RbScHf2O6 (P4/mmm), on the lattice of RbAlHf2O6 / DFT-LDA / theoretical Eg (direct) 1.583 eV
M'-type TaYO4, +3.6% shear strain between [100] and [010] / HSE / theoretical Eg (direct) 6.113 eV / E_strain 3.659 meV per atom / shear stress τ 2.643 GPa; vs lab value: unstrained TaYO4 (C2/c): band gap 5.0 eV (transmittance)
La2ZnPtO6 (C2/m) / evGW0@PBEsol / theoretical Eg (direct) 3.430 eV
C18F12 (C2/c) / SOGGA11-X / theoretical Eg (direct) 4.822 eV
cubic inverse perovskite Ca3GeO, at 4 GPa / B3LYP / theoretical Eg (direct) 0.936 eV / median optical transition energy 3.586 eV; vs lab value: Ca3GeO (Imma): optical gap 0.8 eV (from a Tauc plot for a direct gap, at room temperature, by diffuse reflectance, on a pressed powder)
CoCsC4O4 (I-4), -1.5% biaxial strain in the (001) plane, other dimensions held / HSE / theoretical Eg (direct) 5.194 eV
C7H4BrNSe (P21) / rVV10 / theoretical Eg (direct) 2.075 eV
NaClF (I4/mmm), -0.8% biaxial strain in the (110) plane / HSE / theoretical Eg (direct) 3.867 eV / E_strain 0.470 meV per atom / direction-averaged in-plane stress σip (positive for tension) -0.342 GPa
La2O3 (Pnma) / r2SCANh / theoretical Eg (direct) 3.945 eV; vs lab value: La2O3 (C-form, Ia-3): optical gap 5.6 eV (film, onset of strong absorption, UV absorption edge)
NiLa4O8 (Cmmm) / WC / theoretical Eg (direct) 0.637 eV
LaSrPSe (R3m) / DD-RSH-CAM / theoretical Eg (direct) 2.058 eV
CH4N2Se (P21212), at 2 GPa / HSE06+D3 / theoretical Eg (direct) 3.947 eV / harmonic mean of the directional hole effective masses 0.961 m₀
PbRb2Te2 (Ibam) / ωB97X / theoretical Eg (direct) 5.510 eV
C6H4N2Se (P21/c), at 1.5 GPa / GW (G0W0@r2SCAN) / theoretical Eg (direct) 5.360 eV
AlScYLaO6 (R3), -0.8% biaxial strain in the (0001) plane / HSE / theoretical Eg (direct) 6.461 eV
CClF3 (Cmc21), at 1 GPa / HSE12 / theoretical Eg (direct) 9.275 eV
AlGa5As4Sb2 (P3m1) / rSCAN (remark: doubtful: the gap is so narrow that the bands may be crossed or inverted) / theoretical Eg (direct) 0.026 eV
NaAgZnSnS4 (I-4), +3% biaxial strain in the (100) plane, other dimensions held / PBEsol+U / theoretical Eg (direct) 0.832 eV
zinc-blende SiGe (F-43m), -3.6% uniaxial strain along [001], other dimensions held / DFT-LDA (remark: doubtful: the gap is so narrow that the bands may be crossed or inverted) / theoretical Eg (direct) 1.624 eV
C14H14N4O6 (P-1), at 3 GPa / GW (G0W0@PBE) / theoretical Eg (direct) 4.286 eV
WCa2SeO8 (P2/c) / GGA-PBEsol / theoretical Eg (direct) 3.504 eV
CdS2O7 (P-1) / AM05 / theoretical Eg (direct) 4.408 eV
tetragonal TiCaO3 / HSE / theoretical Eg (direct) 3.836 eV; vs lab value: TiCaO3 (orthorhombic perovskite, Pnma): smallest direct gap 3.5 eV (Gamma-Gamma, approximate)
Cd5Se4Te (R3m) / PBEsol0 / theoretical Eg (direct) 1.433 eV; vs lab value: CdSe0.8Te0.2 (alloy, P63mc): band gap 1.56 eV (film, optical absorption)